Computed values

According to r2SCAN+D3(BJ), MoWS2Se2 in P3m1 has a calculated width of the largest electronic gap close to E_F of 0.446 eV and a calculated E_gap (HOMO-LUMO) of 0.446 eV. When MoWS2Se2 (alloy, P63/mmc) is measured, the optical gap is 1.74 eV (nanostructure, UV-Vis absorbance). According to revPBE+D3(BJ), ordered Si0.75Ge0.25O2 in C2 (remark: doubtful: it includes the strain energy of another functional's geometry) has an excess enthalpy over a mechanical mixture of P41212 SiO2 and P41212 GeO2 of 5.184 meV/atom. At the DFT-LDA level, Si-site Ga (site 1 of 3) in 6H-SiC (16.7% Ga substitution) (remark: doubtful) shows a M_tot per cell of 0.123 μB and a largest local spin magnetic moment μ_spin of 0.049 μB. According to GGA-PBEsol, the (010) surface of ordered Hf0.5Ti0.5O2 in P21212 (5.1 Å thick film) has an ionisation energy of 6.75 eV. At the PET-MAD-S 1.6 (machine-learned potential) level, a neutral Pt vacancy defect (site 2 of 3) in Al2Zn3Pt3 in Pm (vs. pure elements, 32 atoms/cell) shows a formation energy of 1.72 eV. According to GGA-PBE, Ga6AsP4N in P1 has an excess enthalpy over a mechanical mixture of Cc Ga3P2N and Cc Ga3AsP2 of 33.70 meV/atom. At the DFT-LDA level, a sheet of W2Se3S in Cm (2 layers) (remark: doubtful) shows an ionisation energy of 5.23 eV. According to WC, a 2D sheet of Re2HfS3Se3 has a calculated band gap E_g of 0.58 eV.